DFT results

With hybrid DFT (HSE06), we obtain for monoclinic SrCuSbSe3 (space group P21/m) an ε_inf of 9.38, an index of refraction (n) of 3.06, a birefringence δ of 0.558, a normal-incidence reflectance below the band gap of 0.258 and an electronic polarisability of 26.7 Å³ per formula unit.

Calculations on HfCl4 (space group P2/c) with r2SCAN and r2SCAN+rVV10 yield an ε_inf of 3.17, an ionic permittivity of 2.36, an index of refraction (n) of 1.78, a birefringence δ of 0.107, a normal-incidence reflectance below the band gap of 0.079 and an electronic polarisability of 13.4 Å³ per formula unit.

Calculations on tetragonal SrAgInF6 (space group P42nm) with hybrid DFT (HSE06) yield an ε_inf of 2.15, an index of refraction (n) of 1.47, a birefringence δ of 0.028, a normal-incidence reflectance below the band gap of 0.036 and an electronic polarisability of 10.1 Å³ per formula unit.

With DFT (r2SCAN), we obtain for monoclinic Bi2Mo3O12 (space group C2/c) an ε_inf of 4.99, an ionic permittivity of 23.2, an index of refraction (n) of 2.23, a birefringence δ of 0.139, a normal-incidence reflectance below the band gap of 0.146 and an electronic polarisability of 33.4 Å³ per formula unit.

Calculations on rhombohedral BaNi2V2O8 (space group R-3) with hybrid DFT (HSE06) yield an ε_inf of 4.05, an index of refraction (n) of 2.01, a birefringence δ of 0.052, a normal-incidence reflectance below the band gap of 0.113 and an electronic polarisability of 19.8 Å³ per formula unit.

With hybrid DFT (HSE06), we obtain for LaCuZnAs2 (space group P3m1) an ε_inf of 15.2, an index of refraction (n) of 3.90, a birefringence δ of 0.197, a normal-incidence reflectance below the band gap of 0.350 and an electronic polarisability of 20.8 Å³ per formula unit.

With DFT (r2SCAN), we obtain for hexagonal Y3CuSnS7 (space group P63) an ε_inf of 7.07, an ionic permittivity of 8.34, an index of refraction (n) of 2.66, a birefringence δ of 0.016, a normal-incidence reflectance below the band gap of 0.206 and an electronic polarisability of 41.0 Å³ per formula unit.

Calculations on beta-MoSi2 (space group P6222) with DFT (r2SCAN) yield an ε_inf of 25.5, an ionic permittivity of 26.6, an index of refraction (n) of 5.05, a birefringence δ of 0.278, a normal-incidence reflectance below the band gap of 0.448 and an electronic polarisability of 8.49 Å³ per formula unit. In experiments on MoSi2 (C11b, I4/mmm), the refractive index is 4.734 (single crystal, at 590.4 nm, in the basal plane, ellipsometry).

With hybrid DFT (HSE06), we obtain for tetragonal Sr2SiO3Cl2 (space group I4/m) an ε_inf of 2.80, an index of refraction (n) of 1.67, a birefringence δ of 0.024, a normal-incidence reflectance below the band gap of 0.064 and an electronic polarisability of 13.4 Å³ per formula unit.

Calculations on alpha-ZnP2O6 with hybrid DFT (HSE06) yield an ε_inf of 2.68, an index of refraction (n) of 1.64, a birefringence δ of 0.017, a normal-incidence reflectance below the band gap of 0.059 and an electronic polarisability of 8.78 Å³ per formula unit. Experiment gives ZnP2O6 (amorphous) a refractive index of 1.526 (at 546.1 nm).

Calculations on orthorhombic MnF2 (space group Pbcn) with r2SCAN+U and HSE06 yield an ε_inf of 2.31, an ionic permittivity of 5.74, an index of refraction (n) of 1.52, a birefringence δ of 0.012, a normal-incidence reflectance below the band gap of 0.042 and an electronic polarisability of 2.80 Å³ per formula unit. Experimentally, MnF2 (P42/mnm) has a refractive index of 1.4 (single crystal, at 6000 nm) and a size of the birefringence of 0.029 (at 632 nm). Experimentally, MnF2 (rutile, P42/mnm) has an electronic permittivity of 2.25 (single crystal, along c, infrared reflectivity).

With hybrid DFT (HSE06), we obtain for cubic KMnF3 an ε_inf of 2.16, an index of refraction (n) of 1.47, a birefringence δ of 0.000, a normal-incidence reflectance below the band gap of 0.036 and an electronic polarisability of 4.91 Å³ per formula unit. In the lab, it shows an electronic permittivity of 2.1 (cubic perovskite) and a refractive index of 1.4543 (cubic, at 435.8 nm, 298 K).